Simulation summary

Q: What does optB86b-vdW give for AlB2-type NbB$_{2}$ (P6/mmm, No. 191)?
A: The computed band gap is 0.00 eV.
Experimentally, NbB2 (P6/mmm) has a band gap of 0 eV (a metal, no gap).

Q: What does r2SCAN meta-GGA give for cuprite Cu$_{2}$O (+2.4% biaxial strain in the (001) plane)?
A: The volume is 12.9 Å³ per atom.
When unstrained Cu2O (Pn-3m) is measured, the volume is 12.97 Å³/atom (diffraction).

Task: estimate the DFT (PBEsol) result for cubic Nb$_{6}$AlSb (Pm-3, No. 200) (+1.5% uniaxial strain along [111]).
Answer: volume 17.9 Å³ per atom

Q: What does PBE0@PBE give for monoclinic MgSn$_{5}$O$_{6}$ (Cm, No. 8)?
A: The computed smallest direct gap is 2.515 eV.